DFT results

## Zr₃Ni₃Sb₄ (I4̄3d)
a learned potential, at 300 K with vibrations, on a structure that the potential relaxed and DFT didn't results
volume at room temperature from a machine-learned potential including vibrational effects: 18.61 Å³/atom
expt.: volume 18.60 Å³/atom (295 K, diffraction)

## Ga₅Si₁₁As₄ (P4̄m2)
a learned potential, at 300 K with vibrations, on a structure that the potential relaxed and DFT didn't results
volume at room temperature from a machine-learned potential including vibrational effects: 21.24 Å³/atom

## K₂Na₇Lu₃Si₆O₂₁ (P6₃/m)
a learned potential, at 300 K with vibrations, on a structure that the potential relaxed and DFT didn't results
volume at room temperature from a machine-learned potential including vibrational effects: 13.78 Å³/atom

## LaBeC₅ (Amm2)
a learned potential, at 300 K with vibrations, on a structure that the potential relaxed and DFT didn't results
volume at room temperature from a machine-learned potential including vibrational effects: 11.50 Å³/atom

## Dy₃Hg₂TlSn₂ (Cmcm)
a learned potential, at 300 K with vibrations, on a structure that the potential relaxed and DFT didn't results
volume at room temperature from a machine-learned potential including vibrational effects: 25.02 Å³/atom

## KHgP (P63/mmc)
a learned potential, at 300 K with vibrations, on a structure that the potential relaxed and DFT didn't results
volume at room temperature from a machine-learned potential including vibrational effects: 27.30 Å³/atom

## monticellite (calcium magnesium orthosilicate)
a learned potential, at 300 K with vibrations, on a structure that the potential relaxed and DFT didn't results
volume at room temperature from a machine-learned potential including vibrational effects: 12.20 Å³/atom
expt.: volume 12.20 Å³/atom (diffraction)

## Ho₂InSnGe (Cmmm)
a learned potential, at 300 K with vibrations, on a structure that the potential relaxed and DFT didn't results
volume at room temperature from a machine-learned potential including vibrational effects: 24.27 Å³/atom

## K2Sr2PbO5 (P-1)
a learned potential, at 300 K with vibrations, on a structure that the potential relaxed and DFT didn't results
volume at room temperature from a machine-learned potential including vibrational effects: 16.65 Å³/atom

## Li₂CoO₃ (Fddd)
a learned potential, at 300 K with vibrations, on a structure that the potential relaxed and DFT didn't results
volume at room temperature from a machine-learned potential including vibrational effects: 8.04 Å³/atom

## MgPd₆PbB (F4̄3m)
a learned potential, at 300 K with vibrations, on a structure that the potential relaxed and DFT didn't results
volume at room temperature from a machine-learned potential including vibrational effects: 14.98 Å³/atom

## Ti6AuZn (Fm-3m)
a learned potential, at 300 K with vibrations, on a structure that the potential relaxed and DFT didn't results
volume at room temperature from a machine-learned potential including vibrational effects: 16.67 Å³/atom

## Zr₃Ti₂Sn₄ (P6₃/mcm)
a learned potential, at 300 K with vibrations, on a structure that the potential relaxed and DFT didn't results
volume at room temperature from a machine-learned potential including vibrational effects: 20.92 Å³/atom

## tetragonal copper(I) sulfide
a learned potential, at 300 K with vibrations, on a structure that the potential relaxed and DFT didn't results
volume at room temperature from a machine-learned potential including vibrational effects: 14.99 Å³/atom
expt.: volume 15.02 Å³/atom (diffraction)

## TbTl₇ (Fm3̄m)
a learned potential, at 300 K with vibrations, on a structure that the potential relaxed and DFT didn't results
volume at room temperature from a machine-learned potential including vibrational effects: 27.02 Å³/atom

## CaLaTc₄Si₄ (P4/mmm)
a learned potential, at 300 K with vibrations, on a structure that the potential relaxed and DFT didn't results
volume at room temperature from a machine-learned potential including vibrational effects: 17.75 Å³/atom

## W5GaSi2 (I4/mcm)
a learned potential, at 300 K with vibrations, on a structure that the potential relaxed and DFT didn't results
volume at room temperature from a machine-learned potential including vibrational effects: 14.65 Å³/atom

## TaRhGe (Pnma)
a learned potential, at 300 K with vibrations, on a structure that the potential relaxed and DFT didn't results
volume at room temperature from a machine-learned potential including vibrational effects: 15.20 Å³/atom

## Ir₃In₃Pb₄ (Im3̄m)
a learned potential, at 300 K with vibrations, on a structure that the potential relaxed and DFT didn't results
volume at room temperature from a machine-learned potential including vibrational effects: 22.04 Å³/atom

## Y2RuAl (Fm-3m)
a learned potential, at 300 K with vibrations, on a structure that the potential relaxed and DFT didn't results
volume at room temperature from a machine-learned potential including vibrational effects: 21.42 Å³/atom

## Nd₄ON₃ (Pm3̄m)
a learned potential, at 300 K with vibrations, on a structure that the potential relaxed and DFT didn't results
volume at room temperature from a machine-learned potential including vibrational effects: 16.32 Å³/atom

## BaZn₂Ge₂O₇ (Cmcm)
a learned potential, at 300 K with vibrations, on a structure that the potential relaxed and DFT didn't results
volume at room temperature from a machine-learned potential including vibrational effects: 15.03 Å³/atom

## La₃Ce₂Ru₃Al₂ (I2₁3)
a learned potential, at 300 K with vibrations, on a structure that the potential relaxed and DFT didn't results
volume at room temperature from a machine-learned potential including vibrational effects: 24.03 Å³/atom

## Ni₄AlB₄ (Immm)
a learned potential, at 300 K with vibrations, on a structure that the potential relaxed and DFT didn't results
volume at room temperature from a machine-learned potential including vibrational effects: 8.74 Å³/atom

## Cu3ZnP2 (Pn-3m)
a learned potential, at 300 K with vibrations, on a structure that the potential relaxed and DFT didn't results
volume at room temperature from a machine-learned potential including vibrational effects: 14.51 Å³/atom

## ScGa2 (Imma)
a learned potential, at 300 K with vibrations, on a structure that the potential relaxed and DFT didn't results
volume at room temperature from a machine-learned potential including vibrational effects: 18.01 Å³/atom
expt.: volume 18.06 Å³/atom (diffraction)

## Hg₃In₄ (I4̄3d)
a learned potential, at 300 K with vibrations, on a structure that the potential relaxed and DFT didn't results
volume at room temperature from a machine-learned potential including vibrational effects: 25.54 Å³/atom

## niobium diarsenide (C2/m)
a learned potential, at 300 K with vibrations, on a structure that the potential relaxed and DFT didn't results
volume at room temperature from a machine-learned potential including vibrational effects: 17.93 Å³/atom
expt.: volume 18.01 Å³/atom (295 K, diffraction)

## cobalt arsenide (Pnma)
a learned potential, at 300 K with vibrations, on a structure that the potential relaxed and DFT didn't results
volume at room temperature from a machine-learned potential including vibrational effects: 13.29 Å³/atom
expt.: volume 13.52 Å³/atom (diffraction)

## MgCoNi₂B₂ (P6₂22)
a learned potential, at 300 K with vibrations, on a structure that the potential relaxed and DFT didn't results
volume at room temperature from a machine-learned potential including vibrational effects: 10.00 Å³/atom

## LiCuGa (P3̄m1)
a learned potential, at 300 K with vibrations, on a structure that the potential relaxed and DFT didn't results
volume at room temperature from a machine-learned potential including vibrational effects: 13.44 Å³/atom

## MoCu₂Al₄ (I4/mmm)
a learned potential, at 300 K with vibrations, on a structure that the potential relaxed and DFT didn't results
volume at room temperature from a machine-learned potential including vibrational effects: 15.46 Å³/atom